Computed values

With r2SCAN+rVV10, we obtain for orthorhombic Fe2GeSe4 (Pma2) a largest atomic magnetic moment of 3.01 Bohr magnetons and a magnetization of 0.00 T. Calculations on hexagonal manganese(II) iodide (P63mc) with r2SCAN+U yield a largest atomic magnetic moment of 4.65 Bohr magnetons, a magnetization of 0.00 T and a ferromagnetic stabilization energy relative to the lowest competing magnetic order of -1 meV per magnetic atom. When MnI2 (trigonal, P-3m1) is measured, the ordered moment is 4.6 μB (for Mn, 1.3 K). Calculations on AgFe2GaTe4 (I-42m) with r2SCAN+rVV10 yield a largest atomic magnetic moment of 3.27 Bohr magnetons and a magnetization of 0.00 T. With r2SCAN+U, we obtain for monoclinic TiHCl2 (C2/m) a largest atomic magnetic moment of 0.66 Bohr magnetons, a magnetization of 0.00 T and a ferromagnetic stabilization energy relative to the lowest competing magnetic order of -6 meV per magnetic atom. With r2SCAN, we obtain for hexagonal TiKrCl3 (P63/mmc) a largest atomic magnetic moment of 0.57 Bohr magnetons, a magnetization of 0.00 T and a ferromagnetic stabilization energy relative to the lowest competing magnetic order of -75 meV per magnetic atom. Calculations on monoclinic YCrGeO5 (C2/c) with r2SCAN+U yield a largest atomic magnetic moment of 2.34 Bohr magnetons, a magnetization of 0.00 T and a ferromagnetic stabilization energy relative to the lowest competing magnetic order of -8.7 meV per magnetic atom. With r2SCAN, we obtain for cubic TlUO3 (Fd-3m) a largest atomic magnetic moment of 0.84 Bohr magnetons, a magnetization of 0.00 T, a modulus of the electron spin polarization P(EF) of 0.0 % and a ferromagnetic stabilization energy relative to the lowest competing magnetic order of -9 meV per magnetic atom. Calculations on rhombohedral RbMoBr6 (R-3m) with r2SCAN+rVV10 yield a largest atomic magnetic moment of 0.81 Bohr magnetons, a magnetization of 0.05 T and a ferromagnetic stabilization energy relative to the lowest competing magnetic order of 2 meV per magnetic atom. Calculations on V2O(PO4) (P-1) with r2SCAN yield a largest atomic magnetic moment of 1.96 Bohr magnetons, a magnetization of 0.10 T, a modulus of the electron spin polarization P(EF) of 14 % and a ferromagnetic stabilization energy relative to the lowest competing magnetic order of -190 meV per magnetic atom. Experiment gives V2O(PO4) (C2/c) an ordered moment of 1.4 μB (single crystal, for V, 4 K, single-crystal neutron diffraction). Experiment gives VP0.5O2.5 (alloy, C2/c) a saturation moment per atom of 0.0775 μB (2 K, magnetisation). With r2SCAN+rVV10, we obtain for rhombohedral Pb2MnTe2I2 (R-3m) a largest atomic magnetic moment of 4.50 Bohr magnetons, a magnetization of 0.00 T and a ferromagnetic stabilization energy relative to the lowest competing magnetic order of -2.6 meV per magnetic atom. Calculations on RbCr2O4 (P21/m) with r2SCAN+U (remark: the magnetic order is undecided) yield a largest atomic magnetic moment of 2.16 Bohr magnetons, a magnetization of 0.60 T, a modulus of the electron spin polarization P(EF) of 100 % and a ferromagnetic stabilization energy relative to the lowest competing magnetic order of 0.0 meV per magnetic atom. Calculations on rhombohedral PdTc(SO4)3 (R-3) with r2SCAN yield a largest atomic magnetic moment of 1.68 Bohr magnetons, a magnetization of 0.00 T and a ferromagnetic stabilization energy relative to the lowest competing magnetic order of -22.4 meV per magnetic atom. Calculations on trigonal CsFeUO5 (P-3m1) with PBEsol yield a largest atomic magnetic moment of 3.14 Bohr magnetons, a magnetization of 0.00 T and a ferromagnetic stabilization energy relative to the lowest competing magnetic order of -290 meV per magnetic atom. Calculations on orthorhombic FeCoP (Pnma) with r2SCAN yield a largest atomic magnetic moment of 2.16 Bohr magnetons, a magnetization of 0.78 T, a modulus of the electron spin polarization P(EF) of 42 % and a ferromagnetic stabilization energy relative to the lowest competing magnetic order of 33 meV per magnetic atom. Calculations on monoclinic Ca2MgIr2 (C2/c) with r2SCAN yield a largest atomic magnetic moment of 0.22 Bohr magnetons, a magnetization of 0.05 T, a modulus of the electron spin polarization P(EF) of 2 % and a ferromagnetic stabilization energy relative to the lowest competing magnetic order of 1 meV per magnetic atom. Calculations on rhombohedral Ca3ZnCoO6 (R-3c) with r2SCAN+U yield a largest atomic magnetic moment of 0.96 Bohr magnetons, a magnetization of 0.00 T and a ferromagnetic stabilization energy relative to the lowest competing magnetic order of -1 meV per magnetic atom. Calculations on monoclinic Cu5Mn4F18 (C2) with r2SCAN yield a largest atomic magnetic moment of 4.10 Bohr magnetons, a magnetization of 0.54 T and a ferromagnetic stabilization energy relative to the lowest competing magnetic order of 8.9 meV per magnetic atom. With r2SCAN+rVV10, we obtain for tetragonal iron(III) tantalate (P-421m) a largest atomic magnetic moment of 3.86 Bohr magnetons, a magnetization of 0.00 T and a ferromagnetic stabilization energy relative to the lowest competing magnetic order of -153 meV per magnetic atom. When FeTaO4 (P42/mnm) is measured, the ordered moment is 2.96 μB (for Fe, 77 K). With r2SCAN+U, we obtain for Sr2FeSbO6 (C2/m) a largest atomic magnetic moment of 4.01 Bohr magnetons, a magnetization of 0.00 T and a ferromagnetic stabilization energy relative to the lowest competing magnetic order of -43 meV per magnetic atom. With r2SCAN, we obtain for UNiAl (P-62m) a largest atomic magnetic moment of 1.95 Bohr magnetons, a magnetization of 0.00 T, a modulus of the electron spin polarization P(EF) of 0.0 % and a ferromagnetic stabilization energy relative to the lowest competing magnetic order of -9 meV per magnetic atom. Calculations on monoclinic Li5Fe3Al2O10 (Pm) with r2SCAN+U yield a largest atomic magnetic moment of 3.72 Bohr magnetons, a magnetization of 0.00 T and a ferromagnetic stabilization energy relative to the lowest competing magnetic order of -227 meV per magnetic atom. With r2SCAN+U, we obtain for monoclinic Sr3Cr10O16 (P21/m) (remark: the magnetic order is undecided) a largest atomic magnetic moment of 2.99 Bohr magnetons, a magnetization of 0.00 T and a ferromagnetic stabilization energy relative to the lowest competing magnetic order of -37 meV per magnetic atom. Calculations on cubic Eu2Pd6B (Fm-3m) with r2SCAN yield a largest atomic magnetic moment of 6.63 Bohr magnetons, a magnetization of 0.00 T, a modulus of the electron spin polarization P(EF) of 0.0 % and a ferromagnetic stabilization energy relative to the lowest competing magnetic order of -8 meV per magnetic atom. With r2SCAN+U, we obtain for monoclinic MnFeF6 (C2/c) a largest atomic magnetic moment of 4.08 Bohr magnetons, a magnetization of 0.00 T and a ferromagnetic stabilization energy relative to the lowest competing magnetic order of -61 meV per magnetic atom.